Simulation summary

L1₂-ordered AgPt<sub>3</sub> / GGA-PBE / D(E) averaged from about 0.4 eV below to about 0.4 eV above E<sub>F</sub>: 0.854 states/eV per atom
MgZnGa (I-4m2), lattice fixed to that of MgCdGa / GGA-PBEsol / D(E) averaged from about 0.2 eV below to about 0.2 eV above E<sub>F</sub>: 0.461 states/eV per atom / mean Fermi velocity ⟨v<sub>F</sub>⟩: 10.62 10⁵ m/s
InGaPSb (P3m1), -2.4% biaxial strain in the (0001) plane / GGA-PBE / lowest Γ-point phonon frequency excluding acoustic modes (imaginary reported as negative): 44.19 1/cm
Cd<sub>3</sub>MgSn<sub>2</sub>O<sub>8</sub> (Pm), ε<sub>biax</sub> = +1% in the (100) plane / PW91 / electron effective mass m*: 0.17 m_e
MgZnO<sub>2</sub> (R3m), ε<sub>biax</sub> = -0.8% in the (0001) plane / rigid-ion Morse (force field) / strain energy E<sub>s</sub>: 1.125 meV per atom / mean in-plane normal stress in the tension-positive convention: -1.915 GPa
rutile-type silicon dioxide, P = 5 GPa / rigid-ion Morse (force field) / bulk elastic modulus: 325 GPa; vs experiment: SiO2 (rutile type, P42/mnm) at ambient pressure: bulk modulus = 313 GPa (single crystal, single-crystal XRD compression)
PbSi<sub>3</sub>C<sub>4</sub> (Amm2) / GFN1-xTB (tight binding) / bulk elastic modulus: 176 GPa
Fe<sub>4</sub>SbAs (F-43m) / GGA-PBE / net magnetization: 1.18 Bohr magnetons per atom